Computed values

Formula, Space group, Case, Functional, Remark, Magnetic moment per atom [μB per atom], observed
Cu1 Fe1 Sb1, No. 129, -, rVV10, -, 0.8, "saturation moment per atom = 0.5667 μB (polycrystal, 2 K, SQUID magnetometry)"
S8 Ti1 V1 Zr2, No. 164, at 1 GPa, SCAN, -, 0.1, -
Cr1 Sb2 Se6, No. 146, -, HSE06 hybrid DFT, -, 0.2, -
BaCoO2, Cmme, +0.75% biaxial strain in the (010) plane, r2SCAN meta-GGA, -, 0.0, -
cadmium selenochromite spinel, -, -, GGA-PBEsol, -, 0.9, "saturation moment per atom = 0.771 μB (spinel, 4 K)"
Ba1 Fe1 O8 S2, No. 164, -, r2SCAN+rVV10, -, 0.3, -
Fe4Pt3Ni, Pmmm, -, DFT-LDA, -, 1.6, -
PbVF6, R-3m, -, HSE06 hybrid DFT, -, 0.1, -
europium, No. 194, -, HSE06 hybrid DFT, -, 7.5, -
Heusler Cu2MnSn, -, spins parallel, DFT-LDA, -, 0.9, "Cu2MnSn (L2_1, Fm-3m): saturation moment per atom = 1.03 μB"
Fe6 Mn1, No. 12, -, N12, not the ground state, 0.5, -
Eu1 Ge1 Li2 S4, No. 121, +1.5% biaxial strain in the (100) plane, GGA-PBEsol, -, 0.9, -